Calculated properties

Calculations on an ultrathin sheet of ordered In0.5Ga0.5S0.5Se0.5 (P63mc, #186) (number of layers: 4) with rVV10 yield a calculated E_g (direct) of 0.779 eV.
As measured, bulk In2Ge2O7 (C2/m) has a band gap of 4.43 eV. Calculations on a (110)-oriented surface of monoclinic indium germanate (film thickness 5.2 Å) with DFT (PBEsol) yield a calculated E_g (direct) of 1.817 eV.
In experiments on bulk GaAs (F-43m), the band gap is 1.4 eV (300 K). With hybrid DFT (HSE06), we obtain for a (110)-oriented surface of SC16 gallium(III) arsenide (film thickness 4.9 Å) (remark: doubtful: the cells may differ in a second way, such as a distortion that only some of them made, so their differences needn't come from the stated change) a calculated E_g (direct) of 1.329 eV.
With hybrid DFT (HSE06), we obtain for the (11-20) surface of Sn2GeSi (R3m) (4.3 Å film, hydrogen-capped) a calculated E_g (direct) of 2.650 eV.
With DFT (PBE), we obtain for a (100)-oriented surface of LaSi2NbO8 (I-4m2, #119) (film thickness 6.9 Å) a calculated E_g (direct) of 2.566 eV.
With RPBE, we obtain for a (010)-oriented surface of YScN2 (C2/m, #12) (film thickness 5.0 Å) a calculated E_g (direct) of 0.324 eV.
With r2SCAN+D3(BJ)-ATM, we obtain for the (100) surface of tetragonal ZrOS (P4/nmm) (10.7 Å film) a calculated E_g (direct) of 1.866 eV.
In the lab, SiO2 (P42/mnm) shows an optical gap of 8.75 eV (single crystal, 290 K, optical absorption threshold). With HSE06@PBE, we obtain for α-quartz SiO2 (P3121) a calculated E_g (direct) of 7.876 eV.
In the lab, bulk ZrO2 (monoclinic, P21/c) shows a smallest direct gap of 5.3 eV (electron energy loss spectroscopy). Calculations on a (100)-oriented surface of ZrO2 (zirconium dioxide) (Pca21, #29) (film thickness 8.0 Å) with RPBE (remark: doubtful: the cells may differ in a second way, such as a distortion that only some of them made, so their differences needn't come from the stated change) yield a calculated E_g (direct) of 3.719 eV.
With HSE06@PBE, we obtain for a (010)-oriented surface of AlBN2 (Cm, #8) (film thickness 6.8 Å) a calculated E_g (direct) of 3.096 eV.
Experimentally, bulk NaNO2 (Imm2) has an optical gap of 3.22 eV (77 K, optical absorption onset). Calculations on a (010)-oriented surface of ferroelectric sodium nitrite (film thickness 10.8 Å) with PBE0@PBE yield a calculated E_g (direct) of 4.760 eV.
Calculations on InI (indium(I) iodide) (Cmcm, #63) with DFT (LDA) yield a calculated E_g (direct) of 0.992 eV.